According to WC, Rh4Zn3Al in I4/mmm has a N(E) within ~0.2 eV of E_F of 0.416 states/eV per atom.
At the DFT-HSE06 level, Mg5O6Zn in P-4m2 shows a computed smallest direct gap of 3.970 eV.
According to DFT-PBEsol, AlB8Mg2Ta in P6/mmm has a volume per atom of 9.1 A^3/atom.
At the PET-OMat-S (machine-learned potential) level, BaK2S2 in I4/mmm shows a formation energy per atom of -1.15 eV/atom.
According to DFT-HSE06, Au3NbS2SeTe in Cm has an average distance from Se to its 4 nearest neighbors of 2.585 Å and an average distance from S to its 4 nearest neighbors of 2.468 Å.
At the PBEsol+DMFT level, Al2Co2GaIr in I4/mmm shows a largest lasting magnetic moment of any d shell in the paramagnetic regime of 0.220 Bohr magnetons, a maximum short-time (τ = 0) d-shell moment of 1.337 Bohr magnetons and a mass enhancement m*/m of 1.468.
At the GFN1-xTB (tight binding) level, Ga5InP5Sb in P3m1 (-1.2% isotropic strain within the (0001) plane) shows a volume per atom of 23.3 A^3/atom.
At the MACE-MPA-0 (machine-learned potential) level, FeV5 in P4/mmm shows a Hill shear modulus of 69.31 GPa, a modulus of elasticity (Hill average) of 186.6 GPa, a C11 of 315.4 GPa, a C12 of 154.9 GPa, a C13 of 144.9 GPa and a C33 of 298.0 GPa.
According to SCAN, C8Si5Ti3 in P3m1 has a computed band gap of 0.91 eV.
At the DFT-HSE06 level, FH2K3 in P-3m1 shows a computed smallest direct gap of 5.168 eV.
According to DFT-HSE06, Al2As3Ga in C222 has a computed band gap of 2.08 eV.
At the DFT-HSE06 level, MgScSnZn in F-43m shows a computed band gap of 0.00 eV.
According to DFT-PBEsol, Au2CuSbSe4 in I-42m has a N(E) within ~0.4 eV of E_F of 0.489 states/eV per atom, a Hill shear modulus of 11.79 GPa, a modulus of elasticity (Hill average) of 33.44 GPa, a C11 of 77.72 GPa, a C12 of 61.72 GPa and a C13 of 63.60 GPa.
According to HISS, Hg2MgSe4Zn in R3m has a volume per atom of 26.6 A^3/atom.
At the HISS level, Al3CuPtRh in Pmm2 (at the lattice parameters of PtAgCuAl3) shows a computed band gap of 0.00 eV.
According to vdW-DF-cx, Sr3Bi2Se6 in R-3m has an average electron effective mass of 0.24 m₀.
According to PET-MAD-S 1.6 (machine-learned potential), InKSe in Cmcm has a volume per atom of 31.5 A^3/atom.
According to DFT-HSE06, Hg2Mg4S3Se2Te in C2 has a computed band gap of 2.17 eV.
According to DFT-r2SCAN, IrAl5 in Pmmm (+1.6% biaxial strain in the (010) plane) has a volume per atom of 15.2 A^3/atom.
At the DFT-PBEsol level, Ac2H4S2Sr in I4/mmm shows a hole effective mass (harmonic mean over directions) of 0.409 m₀, a Hill shear modulus of 40.21 GPa, a modulus of elasticity (Hill average) of 99.15 GPa, a C11 of 133.5 GPa and a C12 of 46.84 GPa.
At the DFT-r2SCAN level, N2NbZr in P-6 (at the lattice parameters of ZrWN2) shows a N(E) within ~0.4 eV of E_F of 0.399 states/eV per atom.
At the DFT-HSE06 level, CuHf4Zn in P4/mmm shows a lowest optical phonon frequency at Γ (imaginary shown as negative) of 63.63 cm^-1.
At the PET-MAD-S 1.6 (machine-learned potential) level, Pt2Mo-type MoNi2 shows a lowest optical phonon frequency at Γ (imaginary shown as negative) of 154.7 cm^-1.
According to PBEsol+SOC, Ru2Co2Ni in P2/m (-3% biaxial strain in the (001) plane) has a magnetic moment of 0.72 μ_B/atom.
At the r2SCANh level, CdCu2GeSe3Te in Cm (+1% strain along the [010] axis, no transverse cell relaxation) shows a computed band gap of 0.66 eV.
According to DFT-r2SCAN, BePRb in P-6m2 (at the lattice parameters of RbBeAs) has a computed smallest direct gap of 1.468 eV.
According to DFT-PBEsol, F2Li in P-1 has a unit-cell edge length a of 3.209 Å, a lattice constant b of 3.245 Å, a density ρ of 2.235 g/cm³ and an average nearest-neighbor distance of 1.737 Å.
At the HSEsol level, AsGa4N3 in Pmm2 shows a computed band gap of 0.00 eV.
According to DFT-PBEsol, HfIn8Ta3 in I4/mmm has a bulk modulus B_0 of 102 GPa.
At the optB88-vdW level, CuPt2Ta in Pmmm (remark: doubtful: it includes the strain energy of another functional's geometry) shows a formation energy per atom of -0.51 eV/atom.
At the DFT-HSE06 level, LaPd2Sc in P4/mmm (remark: doubtful: it includes the strain energy of another functional's geometry) shows a formation energy per atom of -0.93 eV/atom.
At the QSGW level, 1T-PtS2 in P-3m1 shows a computed band gap of 1.15 eV. Experimentally, it has a band gap of 0.7 eV (powder, quoted from Hulliger).